Simulation summary

* Cd1 O8 Zn7 [P3m1, trigonal], ε_biax = +2% in the (11-20) plane, all other strains zero: PBEsol average in-plane stress (tensile positive) 5.710 GPa
* Cu3 Rh1 Sc4 [P4/mmm, tetragonal]: PBEsol+DMFT largest lasting magnetic moment of any d shell in the paramagnetic regime 0.061 μB, largest instantaneous d-shell magnetic moment 1.179 μB, quasiparticle mass renormalisation 1.017
* F3 Kr1 [P21/c, monoclinic], P = 1 GPa: GW (G₀W₀@PBEsol) calculated direct band gap 6.257 eV
* Li7 O6 Ta1 [R3, rhombohedral], under +4.5% shear between [11-20] and [1-100]: r²SCAN harmonic average of the effective mass of holes over crystal directions 1.226 m₀, energy relative to the unstrained structure 3.254 meV atom⁻¹, τ 2.503 GPa
* AuS2TaO7 [Cmcm]: DD-r2SCANH calculated direct band gap 3.631 eV, median of the optical transition energies 9.923 eV
* HfS2 [Pa-3]: r2SCAN+D3(BJ) formation energy per atom -1.6 eV atom⁻¹
* C4H8N2O4 [C2/m, monoclinic]: DD-RSH-CAM calculated band gap 7.1 eV
* Co1 Cu7 [Fm-3m, cubic]: EAM (force field) (remark: not the ground state) longitudinal sound speed in the polycrystalline material 4.784 km s⁻¹, aggregate shear-wave velocity VS 2.411 km s⁻¹, elastic Debye temperature θD 354.2 K
* C20H17N3O3 [P1], at 2 GPa: r2SCAN+D3(BJ) (remark: doubtful) conduction-band effective mass 4.69 m₀
* orpiment (As2S3) [P21/c], -1.2% uniaxial strain along [001]: evGW0@r2SCAN calculated direct band gap 3.202 eV [expt.: unstrained As2S3 (phase not stated): smallest direct gap = 2.8 eV (single crystal, absorption)]
* Cs2 F6 K1 Mo1 [Fm-3m, cubic]: PBEsol+DMFT largest lasting magnetic moment of any d shell in the paramagnetic regime 2.859 μB, largest instantaneous d-shell magnetic moment 2.953 μB
* Al5 As1 Ga1 P5 [P3m1, trigonal]: HSE06 calculated direct band gap 2.737 eV, harmonic average of the effective mass of holes over crystal directions 0.383 m₀
* Mg6 S5 Se1 [C222, orthorhombic]: r²SCAN mass per unit volume 2.292 g/cm3, mean distance to the closest neighbouring atom 2.463 Å, unit cell dimension a 5.712 Å, lattice parameter b 17.11 Å, unit-cell parameter c 5.710 Å, average nearest-neighbor distance at the 4-coordinate Mg site 2.472 Å
* Cu3 Ni1 Pt2 [C2/m, monoclinic]: HSE06 formation energy per atom -0.1 eV atom⁻¹
* Sb2 Se2 Te1 [R-3m, rhombohedral], uniaxial strain ∥ [0001]: +2%: LDA mean atomic volume 27 Å3/atom [expt.: unstrained Sb2 Se2 Te1 (R3m): volume = 28.79 Å³/atom (diffraction)]
* Fe1 Mn1 Re1 Ta4 W1 [Pmm2, orthorhombic]: HSE06 calculated band gap 0.0 eV